Computed values

r2SCAN+U predicts that orthorhombic TlMn2F5 [Imm2, #44] has an enthalpy of formation of -2.6 eV per atom.
HSE gives alpha-PdCl2 [Pnnm, #58] a calculated min. direct gap of 2.84 eV.
In the lab, CsCrI3 (Pbcn) shows an ordered moment of 3.16 μB (β, for Cr, 1.2 K, neutron diffraction). GGA-PBE predicts that beta-CsCrI3 has a maximum local moment m_max of 3.59 μB, a Js of 0.00 T and a min(E_non-FM) − EFM of -17 meV per magnetic atom.
r²SCAN gives monoclinic CrNi3B4 [Pm, #6] a shear modulus of 137 GPa and an E of 354 GPa.
r²SCAN gives tetragonal Ni6SbTe2 [I4mm, #107] a B0 of 120 GPa.
In the lab, Al5C3N (P63mc) shows a volume of 11.22 Å³/atom (diffraction). r²SCAN gives rhombohedral Al5C3N [R-3m, #166] a mean atomic volume of 11 Å^3/atom.
r2SCAN+rVV10 predicts that rhombohedral BaAg4TeSe2 [R-3m, #166] has a mean atomic volume of 26 Å^3/atom.
r2SCAN+rVV10 predicts that trigonal SnBiAsTe [P3m1, #156] has an enthalpy of formation of -0.1 eV per atom.
r²SCAN gives tetragonal BaSrMo2O6 [P4/mmm, #123] (spin polarization neglected) an enthalpy of formation of -2.6 eV per atom.
r2SCAN+U gives tetragonal KYCo2O5 [P-421m, #113] a density of 4.89 g/cm3 and a decomposition energy ΔEd (compound minus competing phases) of 42 meV atom⁻¹.
r²SCAN predicts that cubic LiCoSb [F-43m, #216] has a magnetic moment per atom of 0.0 Bohr magnetons per atom.
HSEsol gives CsTaSe3 [P63mc] a magnetic moment per atom of 0.0 Bohr magnetons per atom.
Measurements on YF3 (Pnma) find a density of 5 g/cm³ (orthorhombic) and a cohesive energy of 6.14 eV per atom (heats of formation). GGA-PBE gives orthorhombic YF3 [Pnma, #62] a density of 4.68 g/cm3, a decomposition energy ΔEd (compound minus competing phases) of -913 meV atom⁻¹ and a crystal binding energy relative to isolated atoms of 6.03 eV per atom.
GGA-PBE predicts that orthorhombic TaNiP2 [Pnma, #62] has a calculated electronic band gap of 0.0 eV.
DD-r2SCANH predicts that rhombohedral LiBe(CO3)F [R3, #146] has an offset of the lowest direct gap above the band gap computed with DD-r²SCANH of 0.29 eV.
r²SCAN predicts that rhombohedral LuInS2 [R-3m, #166] has a density of 5.98 g/cm3, a decomposition energy ΔEd (compound minus competing phases) of 52 meV atom⁻¹ and a crystal binding energy relative to isolated atoms of 4.74 eV per atom.
GGA-PBE predicts that monoclinic VP2O7 [P21, #4] has an enthalpy of formation of -2.2 eV per atom.
r²SCAN predicts that EuIrSb [Pnma] has an enthalpy of formation of -0.8 eV per atom.
r²SCAN predicts that tetragonal GdBiV2O8 [I-4, #82] (remark: the magnetic order is undecided) has a magnetic moment per atom of 0.6 Bohr magnetons per atom.
r2SCAN+U predicts that rhombohedral Sr3NiPtO6 [R-3c, #167] has a mean atomic volume of 14 Å^3/atom.
HSE06+D3 gives tetragonal CsLa2I4Br [I4/mcm, #140] a calculated min. direct gap of 0.79 eV and a density of 5.77 g/cm3.
r2SCAN+U gives monoclinic CsKMnGa4O9 [Cm, #8] a mean atomic volume of 13 Å^3/atom.
r²SCAN predicts that rhombohedral Ca3Mg3Sb4 [R3m, #160] has a calculated electronic band gap of 0.7 eV.
HSEsol gives cubic AcAs [Fm-3m, #225] a mean atomic volume of 32 Å^3/atom.